CuCl in P4$_{2}$/ncm, #138, NSP calculation / r2SCAN+rVV10 / formation enthalpy -0.6 eV atom⁻¹; vs lab value: CuCl (F-43m): formation enthalpy = -138.07 kJ/mol (298.15 K)
V$_{2}$Ta$_{8}$O$_{7}$ in I4/mmm, #139 / DFT-PBE / formation enthalpy -1.6 eV atom⁻¹
Al$_{3}$Tl$_{2}$K$_{2}$F$_{13}$ in P$\bar{1}$, #2 / r2SCAN+rVV10 / computed smallest direct gap 4.98 eV
In(TeO3)Br in P21/c / r2SCAN+rVV10 / V/N 17 Å3/atom
LiCuO in Cmme / DFT-r2SCAN / V/N 10 Å3/atom; vs lab value: LiCuO (I4/mmm): volume = 11.50 Å³/atom (diffraction)
Cu$_{2}$CaSe$_{2}$ in P$\bar{3}$m1, #164 / r2SCANh / formation enthalpy -1.1 eV atom⁻¹
ScCsCl$_{4}$ in P$\bar{6}$2m, #189 / r2SCAN+rVV10 / formation enthalpy -2.5 eV atom⁻¹
CdCO3 in R32 / DFT-r2SCAN / formation enthalpy -1.5 eV atom⁻¹; vs lab value: CdCO3 (G0_1, R-3c): formation enthalpy = -747 kJ/mol (298 K)
NiMnY in Cmcm, #63 / DFT-r2SCAN / formation enthalpy -0.2 eV atom⁻¹
Te$_{2}$Cl in Pnma, #62 / HSEsol / computed smallest direct gap 1.03 eV / ρ$_{calc}$ 5.21 g/cm^3 / E$_{compound}$ − E$_{competing}$ phases 19 meV per atom; vs lab value: density = 5.08 g/cm³ (single crystal, X-ray)
TaMn$_{4}$S$_{8}$ in P1, #1 / DFT-r2SCAN / formation enthalpy -1.0 eV atom⁻¹
MgAgLuTe$_{3}$ in R3m, #160 / DFT-r2SCAN / net spin moment 0.0 Bohr magnetons per atom
beta-tin Ge in I41/amd / DFT-PBE / net spin moment 0.0 Bohr magnetons per atom
AuTlBr$_{3}$ in C2/m, #12 / r2SCAN+rVV10 / bulk modulus 21 GPa
CoSr$_{3}$O$_{5}$ in P$\bar{3}$, #147 / r2SCAN+U / net spin moment 0.0 Bohr magnetons per atom
V$_{7}$Mn$_{3}$O$_{10}$ in P2/m, #10 / r2SCAN+rVV10 / maximum local magnetic moment 4.11 μ_B / magnetization 0.00 T / magnetic energy difference ΔE = E$_{other}$ − E$_{FM}$ (lowest-energy other order) -326 meV per magnetic atom